DFT results

## monoclinic AlIn$_2$PAs$_2$ (Pm, #6)
PBEsol results
mean separation ⟨d⟩ between indium and its 4 closest neighbors: 2.586 Å

## TiO2 (P3221)
MACE-MPA-0 (machine-learned potential) results
formation enthalpy: -3.18 eV/atom
lab value: TiO2 (P42/mnm): formation enthalpy -943.9 kJ/mol (298 K, CODATA review of thermochemical data)

## trigonal InBSbAs (P3m1, #156), neutral Sb antisite on the As site ($\mathrm{Sb_{As}}$), 36 atoms per supercell, pure elements as reference
MACE-MPA-0 (machine-learned potential) results
E$_{form}$: 0.68 eV

## orthorhombic MoWTa (Fmm2, #42), (100) face, film thickness 7.9 Å
LDA results
electronic density of states near the Fermi level (within about 0.2 eV): 0.973 states/eV per atom

## monoclinic Nb$_2$PdS$_6$ (C2/m, #12), isolated sheet, 1-layer
revPBE results
WF: 5.58 eV

## orthorhombic NiPdCoMn (Pmm2, #25), (110) face, film thickness 8.5 Å
BLYP results
electronic density of states near the Fermi level (within about 0.2 eV): 0.925 states/eV per atom
spin polarization near the Fermi level: -56.15 %
largest local spin magnetic moment μ$_{spin}$: 3.775 μ_B

## tetragonal FeMnVTi (P4mm, #99), (110) face, film thickness 8.1 Å
PBEsol results
remark: doubtful
surface formation energy: 3.05 J/m2

## monoclinic Pt$_2$GeSi (P2$_1$/m, #11), (010) face, film thickness 3.7 Å
BLYP results
calculated bandgap energy: 0.00 eV

## rhombohedral AlIn$_3$O$_6$ (R3, #146), Al-site Si ($\mathrm{Si_{Al}}$), 1 out of 4
MACE-MPA-0+D3(BJ) (machine-learned potential) results
substitutional energy: 1.17 eV

## monoclinic hafnium oxide (P2$_1$/c, #14), (001) face, film thickness 10.3 Å
MACE-MPA-0 (machine-learned potential) results
surface formation energy: 1.19 J/m2

## monoclinic Al$_2$LaRbAs$_2$ (Pm, #6), As-site Pb ($\mathrm{Pb_{As}}$) (3-fold site), 1 out of 8
PBE results
lattice constant a: 5.603 Å
cell length b: 4.108 Å
cell length c: 9.051 Å
average distance from the impurity site to the 3 nearest atoms: 2.932 Å
volume change per atom: 1.080 %

## orthorhombic NbHf$_4$C$_3$N$_2$ (Imm2, #44)
PBEsol results
K$_0$: 277 GPa

## zinc-blende aluminum phosphide
PBE results
average volume per atom: 20.9 Å³ per atom

## stishovite (silica), (110) face, film thickness 5.9 Å
HSE06@PBE results
calculated bandgap energy: 6.21 eV
lab value: bulk SiO2 (P42/mnm): optical gap 8.75 eV (single crystal, 290 K, optical absorption threshold)

## cubic SiGe$_7$ (P-43m, #215)
HSE06@PBE results
calculated bandgap energy: 0.78 eV

## orthorhombic magnesium silicon arsenide (Pna2$_1$, #33)
PBE results
lattice constant a: 6.921 Å
cell length b: 8.381 Å
cell length c: 6.668 Å
calculated density: 3.472 g/cm^3
average nearest-neighbor distance ⟨d$_{NN}$⟩: 2.434 Å
smallest interatomic separation: 2.366 Å

## rhombohedral AlInPSb (R3m, #160)
r2SCAN+D3(BJ) results
remark: doubtful: it includes the strain energy of another functional's geometry
formation enthalpy: -0.32 eV/atom

## antifluorite lithium oxide
PW91 results
calculated minimum direct band gap: 5.244 eV

## diamond cubic Si (Fd-3m), (111) surface, 15.7 Å film, hydrogen-capped
LDA results
electron affinity (EA): 4.05 eV

## rhombohedral TiSiC$_2$ (R3m, #160), (11-20) face, film thickness 7.9 Å
PBEsol results
IP: 4.30 eV

## monoclinic NiSbSe$_4$ (P2/m, #10), neutral interstitial Sb ($\mathrm{Sb_{i}}$), 24 atoms per supercell, pure elements as reference
PBEsol results
E$_{form}$: 1.13 eV

## cubic CoSe2 (Pa-3)
WC results
electronic density of states near the Fermi level (within about 0.4 eV): 0.688 states/eV per atom
spin polarization near the Fermi level: 3.74 %
largest local spin magnetic moment μ$_{spin}$: 0.413 μ_B

## triclinic Al$_2$GaInSe$_6$ (P1, #1)
MACE-MPA-0 (machine-learned potential) results
transverse wave speed c$_T$ in a polycrystalline solid: 2.034 km s⁻¹
Debye temperature (elastic): 223.3 K

## D019 Cd$_3$Mg, (0001) face, film thickness 7.5 Å
PBEsol results
WF: 4.08 eV